First-principles data

r2SCAN+U run on FeTi2O6 (P-421m, tetragonal) finished: mean atomic volume = 10.3 Å³ per atom
DFT-HSE06 run on CsAsS2 (P21/c, monoclinic) finished: calculated energy gap = 2.77 eV
DFT-PBE run on AgSeS3 (C2) finished: crystal density = 3.14 g/cm³, E_hull (compound itself excluded from the hull) = 73 meV atom⁻¹, E_coh = 2.82 eV/atom
DFT-r2SCAN run on fluorite-type NbH2 (Fm-3m) finished: crystal density = 6.71 g/cm³, E_hull (compound itself excluded from the hull) = -132 meV atom⁻¹, E_coh = 3.97 eV/atom, DOS(EF) = 0.31 per eV per atom; vs measured: cohesive energy = 4.13 eV per atom
DFT-r2SCAN run on Cu2Ge2Te3 (R-3m, rhombohedral) finished: enthalpy of formation = 0.03 eV/atom
r2SCAN+rVV10 run on Cs3W2I9 (R3m) finished: enthalpy of formation = -0.83 eV/atom
r2SCAN+rVV10 run on AgHgSBr (Pmma) finished: enthalpy of formation = -0.36 eV/atom
DFT-r2SCAN run on Sc2OsCu (Fm-3m) finished: mean atomic volume = 16.6 Å³ per atom
diffusion Monte Carlo on cohesion (with LDA's fixed nodes, against r2SCAN+rVV10) run on H2SO4 (C2/c, monoclinic) finished: change in cohesive energy on going from DFT to diffusion QMC = -0.11 eV/atom
PBEsol+U+V (U and V by linear response) run on Rb2CoFeO4 (Pc), element: Co finished: PBEsol+U+V max. site moment = 3.57 Bohr magnetons
G₀W₀@r2SCAN run on Re3Se4Cl (P-1, triclinic), start: r²SCAN finished: smallest direct energy gap from single-shot GW with r²SCAN orbitals and eigenvalues = 2.11 eV, r2SCAN-based G0W0 direct–fundamental gap difference = 0.19 eV
DFT-HSE06 run on CaTiF6 (Fm-3m, cubic) finished: mean atomic volume = 17.6 Å³ per atom; vs measured: CaTiF6 (R-3m): volume = 16.99 Å³/atom (diffraction)
DFT-r2SCAN run on Ti2Al (P-6m2, hexagonal) finished: crystal density = 4.07 g/cm³, E_hull (compound itself excluded from the hull) = 47 meV atom⁻¹, E_coh = 4.62 eV/atom, DOS(EF) = 0.75 per eV per atom
DFT-PBE run on Cr3Co4N2 (P63/mmc) finished: mean atomic volume = 9.8 Å³ per atom
DFT-r2SCAN run on FeNiAs2 (Pmn21, orthorhombic) finished: enthalpy of formation = -0.17 eV/atom
DD-r2SCANH with spin-orbit coupling run on LiZnHB2O5 (P1, triclinic) finished: calculated energy gap = 8.24 eV
r2SCANh run on NaTl2MoF6 (Fm-3m) finished: calculated Eg (direct) = 2.64 eV, crystal density = 6.71 g/cm³; vs measured: density = 6.45 g/cm³ (elpasolite, powder)
DFT-r2SCAN run on Ca2HfSe4 (I-42d, tetragonal) finished: mean atomic volume = 22.9 Å³ per atom
r2SCAN+U+rVV10 run on Fe3O2Br5 (Imm2, orthorhombic) finished: total magnetic moment per atom = 0.00 Bohr magnetons per atom
DFT-r2SCAN run on NaLaO2 (C2/c) finished: mean atomic volume = 16.4 Å³ per atom
r2SCAN+rVV10 run on ZnCr2O2Cl4 (Cm) finished: bulk modulus K = 31 GPa
r2SCAN+U run on Ni3In2O6 (C2/m) finished: mean atomic volume = 11.2 Å³ per atom
r2SCAN+U fit to orders run on CrO (P42/mmc, tetragonal), transition: Néel finished: Curie–Weiss temperature ΘCW from exchange parameters fitted to magnetic orderings = -1276 K
r2SCAN+U run on Cs2KMnO4 (P21/m, monoclinic), species: H2O finished: energy liberated on incorporation of H2O = 0.91 eV per molecule, first-step gravimetric H2O capacity = 12.8 %